Simulation summary

MoTe₄W [No. 8]
functional: LDA
calculated minimum vertical band gap: 1.043 eV

CdHgSeTe(112̄0) surface [No. 160], film thickness 6.8 Å
functional: HSE06
calculated minimum vertical band gap: 1.771 eV

Ga3AlAs4 [Cm], (010) surface, 8.2 Å film
functional: HSE06@PBE
calculated minimum vertical band gap: 1.875 eV
experiment: Ga0.75Al0.25As (alloy, F-43m): band gap 1.81 eV (film, 300 K, direct, reflectivity)

BiSbSeTe₂ [No. 160], 2D sheet, 2-layer-thick film
functional: PBE+D3
calculated minimum vertical band gap: 0.488 eV

IrSSb(100) surface [No. 31], film thickness 3.8 Å
functional: HSE06@PBE
calculated minimum vertical band gap: 0.853 eV

Ag2S [Cmcm], (010) surface, 6.9 Å film
functional: r2SCAN
calculated minimum vertical band gap: 2.123 eV
experiment: bulk Ag2S (P21/c): band gap 0.92 eV

C2Si [P3m1], (11-20) surface, 5.9 Å film
functional: HSE03
calculated minimum vertical band gap: 1.037 eV

alpha-quartz O₂Si(0001) surface [No. 154], film thickness 7.3 Å
functional: HSE06@PBE
calculated minimum vertical band gap: 5.579 eV
experiment: bulk O2Si (P42/mnm): optical gap 8.75 eV (single crystal, 290 K, optical absorption threshold)

LiOH [P4/nmm], sheet, 1 layer
functional: r2SCAN+D4
calculated minimum vertical band gap: 4.719 eV

HfTiO4 [P21], (100) surface, 9.9 Å film
functional: PBE+U
calculated minimum vertical band gap: 2.625 eV

Cd₂Se₃Zn [No. 119]
functional: HSE06@PBE
calculated minimum vertical band gap: 1.452 eV
experiment: Cd2Se3Zn (alloy, P63mc): band gap 1.99 eV (295 K, photoluminescence)

Th2CeO6 [Immm], (001) surface, 11.7 Å film
functional: HSE06
calculated minimum vertical band gap: 3.335 eV

O₄PbSn₃ [No. 25], 2D sheet, 2-layer-thick film
functional: PBE+D3(BJ)
calculated minimum vertical band gap: 1.794 eV

HP3-S₂Si(110) surface, film thickness 13.3 Å
functional: PBE0@PBE
calculated minimum vertical band gap: 4.336 eV

OSn [No. 62], 2D sheet, 1L nanosheet
functional: HSE06
calculated minimum vertical band gap: 3.701 eV
experiment: bulk OSn (P4/nmm): smallest direct gap 2.27 eV

Au₄F₃N₃ [No. 5]
functional: r2SCAN
calculated minimum vertical band gap: 0.386 eV

GaN₄ScY₂(112̄0) surface [No. 160], film thickness 4.9 Å
functional: PBEsol
calculated minimum vertical band gap: 0.919 eV

rocksalt AgBr(001) surface, film thickness 8.8 Å
functional: LDA
calculated minimum vertical band gap: 2.048 eV
experiment: bulk AgBr (phase not stated): smallest direct gap 4.44 eV (4.2 K, exciton peak plus binding energy, optical absorption)

CaC2 [I4/mmm], (001) surface, 15.8 Å film
functional: LDA
calculated minimum vertical band gap: 1.293 eV

S₅SeSn₃ [No. 146], 2D sheet, 2-layer-thick film
functional: HSE06
calculated minimum vertical band gap: 2.196 eV

HfS₄Sn(110) surface [No. 74], film thickness 10.2 Å
functional: PBE
calculated minimum vertical band gap: 1.125 eV

Ge2SbBiSe5 [P3m1], sheet, 1 layer
functional: r2SCAN+rVV10
calculated minimum vertical band gap: 0.881 eV

hexagonal TeZn [No. 186]
functional: LDA
calculated minimum vertical band gap: 1.325 eV
experiment: TeZn (P63mc): band gap 2.3 eV (nanostructure, micro-photoluminescence of single nanowires at room temperature)

CaPbF4 [P21/m], (010) surface, 7.5 Å film
functional: PBEsol+D3
calculated minimum vertical band gap: 4.819 eV

GeMgO₃ ilmenite
functional: PBE0@PBE
calculated minimum vertical band gap: 6.517 eV
experiment: GeMgO3 (Pbca): optical gap 5.68 eV (polycrystal, 295 K, diffuse reflectance)

Al2PSb [P3m1], (11-20) surface, 6.1 Å film
functional: PBEsol
calculated minimum vertical band gap: 0.803 eV

IIn [No. 63], 2D sheet, 2-layer-thick film
functional: HSE06@PBE
calculated minimum vertical band gap: 2.235 eV

CSi(112̄0) surface [No. 187], film thickness 7.7 Å
functional: HSE03
calculated minimum vertical band gap: 1.455 eV
experiment: bulk CSi (3C, F-43m): smallest direct gap 6.0 eV (298 K)

BrPbS₂Sb(100) surface [No. 12], film thickness 6.8 Å
functional: PBE0@PBE
calculated minimum vertical band gap: 2.087 eV

MgO₃Zr(112̄0) surface [No. 161], film thickness 8.0 Å
functional: PBE
calculated minimum vertical band gap: 3.717 eV

MgZn4S5 [R3m]
functional: HSEsol
calculated minimum vertical band gap: 3.351 eV

O₂Sn [No. 152]
functional: HSE06+D3(BJ)
calculated minimum vertical band gap: 3.423 eV
experiment: O2Sn (P42/mnm): band gap 3.5 eV (n-type electrode)